Simulation summary

In experiments on SeO2 (P42/mbc), the formation enthalpy is -230 kJ/mol (298 K). According to r²SCAN, SeO2 (space group Pmc21) has a ΔH_f of -0.70 eV per atom.
In experiments on PbS (Fm-3m), the band gap is 0.42 eV (300 K). According to HSE06, PbS (space group No. 63) has a calculated energy gap of 1.63 eV.
According to vdW-DF3-opt2, Ca2Br3F (space group No. 62) has a K_0 of 19 GPa.
Measurements on CaHCl (P4/nmm) find a formation enthalpy of -504.2 kJ/mol (at 298 K). According to rev-vdW-DF2, PbFCl-type CaHCl (space group No. 129) has a ΔH_f of -1.69 eV per atom.
According to r2SCAN+rVV10, WSeBr4 (space group P21) has a net magnetic moment μ of 0.00 Bohr magnetons per atom.
At the an optimally tuned hybrid (PBE-based) level, SbTeI (space group Pnma) shows a tuned percentage of short-range HF exchange of 32.3 % and a spatial spread of the Wannier orbital on which the hybrid functional is tuned of 3.17 Å².
At the r2SCAN+rVV10, for the best-conducting or the mean polarisation level, ScNiC (space group P42/mmc) shows a ħω at interband Im ε = 1 (best-conducting or mean polarization) of 0.32 eV and a lowest plasmon energy for the most conductive or the average polarisation of 14.37 eV.
According to r²SCAN, KAsF6 (space group No. 148) has a ρ of 3.43 g/cm³, a decomposition energy (negative if stable) of -250 meV atom⁻¹ and an E_coh of 3.77 eV per atom.
At the r²SCAN level, Ga2InLuO6 (space group No. 2) shows an effective mass of electrons of 0.31 m₀.
At the r2SCAN+rVV10 level, IrKS2 (space group No. 166) shows a ΔH_f of -0.88 eV per atom.
At the HSE06 level, In3CuPb2Se7 (space group No. 8) shows a calculated energy gap of 1.01 eV.
According to r2SCAN+rVV10, CuZrSiAs (space group No. 129) has an atomic volume of 16.0 Å³/atom.
According to r²SCAN, Hf3B2N2 (space group No. 166) has an atomic volume of 10.9 Å³/atom.
At the isotropic Eliashberg theory in PBEsol level, Ta2BiS4 (space group No. 166) shows a T_c (isotropic Migdal–Eliashberg) of 3.0 K.
In experiments on Hg3Li (P63/mmc), the formation enthalpy is -113 kJ/mol. At the r²SCAN level, Hg3Li (space group No. 221) shows a ΔH_f of -0.18 eV per atom.
According to r2SCAN+rVV10, Na2(NO3)Cl (space group P2/c) has a decomposition energy (negative if stable) of 30 meV atom⁻¹.